Computed values

* double perovskite La₂MgGeO₆, under 10 GPa pressure: GGA-PBEsol (remark: without LO-TO splitting) top zone-centre optical mode 769 cm-1
* Hg₄MgSeTe₄ in Imm2, orthorhombic, under 1 GPa pressure: PET-OMAD-S (machine-learned potential) (remark: without LO-TO splitting) top zone-centre optical mode 277 cm-1
* GaB₄P₄Sb in I-4, tetragonal: PET-OMAD-S (machine-learned potential) (remark: without LO-TO splitting) top zone-centre optical mode 730 cm-1
* SnNi₆Ta in P4/mmm, tetragonal: HSE (remark: without LO-TO splitting) top zone-centre optical mode 260 cm-1
* CoMn in Pm-3m, cubic: MEAM (force field) (remark: without LO-TO splitting) top zone-centre optical mode 227 cm-1
* cubic BaZrO3 in Pm-3m: LDA (remark: without LO-TO splitting) top zone-centre optical mode 532 cm-1 [measured: highest zone-centre phonon 516 cm⁻¹ (cubic perovskite, single crystal, infrared reflectivity with Kramers-Kronig analysis)]
* MoMgO₄ in C2/c, monoclinic: PET-OMat-S (machine-learned potential) (remark: without LO-TO splitting) top zone-centre optical mode 812 cm-1
* Be3Zn2SeTe4 in R3m, -2.25% uniaxial strain along [11-20], other dimensions held: r²SCAN (remark: without LO-TO splitting) top zone-centre optical mode 526 cm-1
* TlCl2Br in Cm, at 1.5 GPa: r2SCAN+D3(BJ) (remark: without LO-TO splitting) top zone-centre optical mode 249 cm-1
* Rh₂Ba₂Si₃Ge₃ in C2, monoclinic, under uniaxial strain of -2.25% in the [001] direction, other dimensions fixed: PET-OMAD-S (machine-learned potential) (remark: without LO-TO splitting) top zone-centre optical mode 356 cm-1
* Li2BaTiO4 in I-42m, +1.5% uniaxial strain along [001]: r²SCAN (remark: without LO-TO splitting) top zone-centre optical mode 726 cm-1
* CdPbSSe in P3m1: GGA-PBEsol (remark: without LO-TO splitting) top zone-centre optical mode 280 cm-1
* Zn₂KBSe₃Cl₂ in R32, rhombohedral: r2SCAN+D3(BJ)-ATM (remark: without LO-TO splitting) top zone-centre optical mode 754 cm-1
* CdAs2 in I4122, -1.5% uniaxial strain along [110]: LDA (remark: without LO-TO splitting) top zone-centre optical mode 258 cm-1
* PbCs₂F₆ in P-3m1, trigonal, under 6 GPa pressure: r²SCAN (remark: without LO-TO splitting) top zone-centre optical mode 531 cm-1
* As₂TlO₄F in C2/m, monoclinic: SevenNet-0 (machine-learned potential) (remark: doubtful: it relaxed to a cell whose proportions differ from the given one's by over 8%; without LO-TO splitting) top zone-centre optical mode 575 cm-1
* Mg₃CuNi₂ in P-3m1, trigonal: r²SCAN (remark: without LO-TO splitting) top zone-centre optical mode 305 cm-1
* InTi₂Hf₃ in Cmmm, orthorhombic: HSE (remark: without LO-TO splitting) top zone-centre optical mode 255 cm-1
* LaAgCdSb2 in P3m1, +4.5% shear strain between [11-20] and [1-100]: HSE (remark: without LO-TO splitting) top zone-centre optical mode 143 cm-1
* SnRh₂Li in Fm-3m, cubic: GAM (remark: without LO-TO splitting) top zone-centre optical mode 428 cm-1
* ZnNa₂SiSe₂S₂ in C2, monoclinic: r²SCAN (remark: without LO-TO splitting) top zone-centre optical mode 518 cm-1
* MgAs₂ in I4₁22, tetragonal, [110]–[001] shear strain: +1.8%: GGA-PBEsol (remark: without LO-TO splitting) top zone-centre optical mode 296 cm-1
* ZnBeMgSe₃ in P3m1, trigonal, [1-100]–[0001] shear strain: +3.6%: r²SCAN (remark: without LO-TO splitting) top zone-centre optical mode 517 cm-1
* Zr2O in P-3m1: GGA-PBEsol (remark: without LO-TO splitting) top zone-centre optical mode 407 cm-1
* CoNi2Cu in P4/mmm, on the lattice of CoPt2Cu: HSE12s (remark: doubtful: the run may have ended in a false, metastable or unconverged electronic or spin state; without LO-TO splitting) top zone-centre optical mode 214 cm-1
* 1T-PdSe₂ in P-3m1, trigonal, [0001]–[1-100] shear strain: +1.5%: HISS (remark: without LO-TO splitting) top zone-centre optical mode 265 cm-1 [measured: unstrained PdSe2 (orthorhombic puckered pentagonal layered, Pbca): highest zone-centre phonon 271.5 cm⁻¹ (300 K, Raman)]
* NbTiSiGe in Pmm2, orthorhombic: HSE (remark: doubtful; without LO-TO splitting) top zone-centre optical mode 389 cm-1
* Co7Al in Fm-3m: PET-OMat-S (machine-learned potential) (remark: without LO-TO splitting) top zone-centre optical mode 364 cm-1
* SnZn₂Sc₂ in Cmmm, orthorhombic: HSE03 (remark: without LO-TO splitting) top zone-centre optical mode 249 cm-1
* Rh₄As₄Te₃S in Cm, monoclinic: MACE-MPA-0 (machine-learned potential) (remark: without LO-TO splitting) top zone-centre optical mode 257 cm-1
* MgCd2HgSe4 in I-42m, +2.4% biaxial strain in the (001) plane, other dimensions held: r²SCAN (remark: without LO-TO splitting) top zone-centre optical mode 256 cm-1
* Sc4Pt3 in R-3m: GGA-PBEsol (remark: without LO-TO splitting) top zone-centre optical mode 260 cm-1